Computed values

cubic Ga1 Hf1 Ni1 Pd1 (F-43m, no. 216) by HSE06 (remark: without LO-TO splitting) -> highest zone-center phonon 164 cm-1
orthorhombic Mo1 Nb1 S8 W2 (Pmm2, no. 25) by GFN1-xTB (tight binding) (remark: without LO-TO splitting) -> highest zone-center phonon 440 cm-1
Ru3CuPtNi7 (Pmmm) by PBEsol (remark: without LO-TO splitting) -> highest zone-center phonon 263 cm-1
tetragonal Co4 Cu3 Si1 (I4/mmm, no. 139) by PET-OMat-S (machine-learned potential) (remark: without LO-TO splitting) -> highest zone-center phonon 327 cm-1
tetragonal Al2 Cu3 Zn1 (P4/mmm, no. 123) by PET-MAD-S 1.6 (machine-learned potential) (remark: without LO-TO splitting) -> highest zone-center phonon 314 cm-1
trigonal Co2 Ge3 Pd5 Si1 (P3m1, no. 156) by MACE-MPA-0 (machine-learned potential) (remark: without LO-TO splitting) -> highest zone-center phonon 244 cm-1
orthorhombic Al2 As1 In3 P4 (Imm2, no. 44) by PET-OMat-S (machine-learned potential) (remark: without LO-TO splitting) -> highest zone-center phonon 411 cm-1
orthorhombic Ag4 Ca1 Ge2 Pb1 S8 (P222, no. 16) by PET-OMAD-S (machine-learned potential) (remark: without LO-TO splitting) -> highest zone-center phonon 379 cm-1
Fe3Se4 (Fd-3m) by PBEsol (remark: not the ground state; without LO-TO splitting) -> highest zone-center phonon 301 cm-1
orthorhombic Cd3 S1 Se1 Te1 (Imm2, no. 44) by PBEsol (remark: without LO-TO splitting) -> highest zone-center phonon 247 cm-1
tetragonal C1 O2 (P4_2/mnm, no. 136), P = 1.5 GPa by r2SCAN+D3(BJ) (remark: without LO-TO splitting) -> highest zone-center phonon 2374 cm-1 [measured: C1 O2 (alpha-C1 O2 (cubic), Pa-3): highest zone-centre phonon = 2344 cm⁻¹ (film, 65 K, infrared transmission spectroscopy)]
tetragonal Os1 Rb3 S4 (I4/mmm, no. 139) by MACE-MPA-0 (machine-learned potential) (remark: doubtful: it relaxed to a cell whose proportions differ from the given one's by over 8%; without LO-TO splitting) -> highest zone-center phonon 382 cm-1
monoclinic Ag8 Sb1 Sn2 (C2/m, no. 12) by MACE-MPA-0 (machine-learned potential) (remark: without LO-TO splitting) -> highest zone-center phonon 154 cm-1
trigonal B5 Ga1 P6 (P3m1, no. 156) by SevenNet-l3i5 (machine-learned potential) (remark: without LO-TO splitting) -> highest zone-center phonon 795 cm-1
HgF (I4/mmm), at 0.5 GPa by optPBE-vdW (remark: without LO-TO splitting) -> highest zone-center phonon 320 cm-1
triclinic Cu2 H1 P1 Se4 (P1, no. 1) by SevenNet-0 (machine-learned potential) (remark: without LO-TO splitting) -> highest zone-center phonon 1781 cm-1